Simulation summary

| Crystal | Space group | System | Functional | Remark | Result | measured |
|---|---|---|---|---|---|---|
| Pb2SSe | P3m1 | (11-20) surface plane, 10.4 Å film | DFT-PBEsol | - | calculated VBM–CBM gap 0.4 eV | bulk PbS0.5Se0.5 (alloy, Fm-3m): band gap 0.33 eV (300 K) |
| HfTeSe | - | nanosheet | MACE-MPA-0 (machine-learned potential) | doubtful: the cell and its end members may not have kept one structure | mixing energy relative to isostructural HfSe2 and HfTe2 sheets 4.756 meV/atom | - |
| Si3Ge2C7 | Cm | - | PET-MAD-S 1.6 (machine-learned potential) | - | cell volume per atom 11 A^3/atom | - |
| NbW2S3Se3 | Cm | - | PBE+D3(BJ) | - | density of states within about 0.2 eV of the Fermi energy 0.352 states/eV per atom | - |
| ferroelectric LiNbO3 | R3c | - | DFT-PBE | - | E_f -2.6 eV per atom | formation enthalpy -1365.2 kJ/mol, or -2.8299 eV/atom (hexagonal, 298 K) |
| cubic diamond (C) | - | Si_C center, 1 in 54 | PET-OMat-S+D3(BJ) (machine-learned potential) | - | ΔE_sub 4.2 eV | - |
| LaSi2TaO8 | I-4m2 | (100) surface plane, 10.3 Å film | DFT-PBE | doubtful: it includes the strain energy of another functional's geometry | E_surf 0.4 J/m^2 | - |
| Co2PdNi | Pmmm | (110) surface, 4.2 Å film | DFT-PBEsol | - | density of states within about 0.2 eV of the Fermi energy 1.248 states/eV per atom; spin polarization ratio near the Fermi energy -72.14 %; maximum local spin moment 1.863 μB | - |
| wurtzite InN | - | Pb_In center, 5.56% Pb | DFT-PBE | - | unit cell dimension a 3.593 angstrom; unit-cell parameter c 5.818 angstrom; average distance from the dopant site to its 4 nearest neighbors 2.250 angstrom; change in average atomic volume 1.208 % | - |
| Ti4CN3 | Cmmm | neutral Vac_Ti center (next to 1 C and 5 N), 32-atom cell, from the pure elements | DFT-PBEsol | - | E_form 4.6 eV | - |
| half-Heusler HfPdSn | F-43m | neutral Pd-on-Sn antisite, 24-atom cell, from the pure elements | DFT-PBE | doubtful: it includes the strain energy of another functional's geometry | E_form 1.9 eV | - |
| TlCl | Fm-3m | neutral Vac_Tl center, 32-atom cell | DFT-PBE | doubtful | total spin moment ms of the cell 0.011 μB; maximum local spin moment 0.001 μB | - |
| W3MoSi8 | Pmmm | neutral Vac_W center (site 1 of 2), 24-atom cell | DFT-r2SCAN | - | density of states within about 0.4 eV of the Fermi energy 0.135 states/eV per atom | - |
| Al3GaAs4 | Pm-3m | - | PET-OMat-S (machine-learned potential) | - | bulk elastic modulus 80 GPa | - |
| Ba3Sr3P4O16 | C2/m | N_O center (site 1 of 6), 1 in 16 | DFT-PBEsol | - | total spin moment ms of the cell 1 μB; maximum local spin moment 0.446 μB | - |
| Hf2TiC3 | P-3m1 | neutral Ti-on-Hf antisite, 24-atom cell | DFT-PBEsol | - | density of states within about 0.4 eV of the Fermi energy 0.158 states/eV per atom | - |
| TaPbS2 | P63/mmc | - | SCAN | doubtful | density of states within about 0.4 eV of the Fermi energy 0.307 states/eV per atom | - |
| AlIn2GaO6 | R3 | - | LAK | doubtful | directionally averaged hole effective mass (harmonic mean) 1.701 mₑ | - |
| AuGaTe2 | P3m1 | (11-20) surface plane, 6.6 Å film | DFT-PBEsol | doubtful: it includes the strain energy of another functional's geometry | E_surf 0.1 J/m^2 | - |
| FeCo | - | film with its surfaces parallel to the (110) planes, about 8 Å thick, with Mo for the outermost Co | DFT-PBE | - | net magnetization 1.3 μB/atom | - |
| Ga5As2Sb3 | - | film with its surfaces parallel to the (100) planes, about 8 Å thick ({110} on the underlying cubic axes), with P for the outermost As | r2SCAN+rVV10 | - | E_vac − E_CBM 4.0 eV | - |
| Hf3SeS5 | P31m | - | PBE+D3(BJ) | without LO-TO splitting | maximum zone-center phonon frequency (no LO-TO splitting) 325 cm⁻¹ | - |
| FeNiB2 | - | film with its surfaces parallel to the (010) planes, about 7 Å thick (on the ordered crystal's own axes), with Mn for the outermost Fe | DFT-r2SCAN | - | net magnetization 0.6 μB/atom | - |
| TaAsBr | R3m | nanosheet, 1 layer | PBE+D3(BJ) | - | average nearest-neighbor distance 2.612 angstrom; geometric thickness (center to center of the outermost atoms) 3.463 angstrom; unit cell dimension a 3.454 angstrom | - |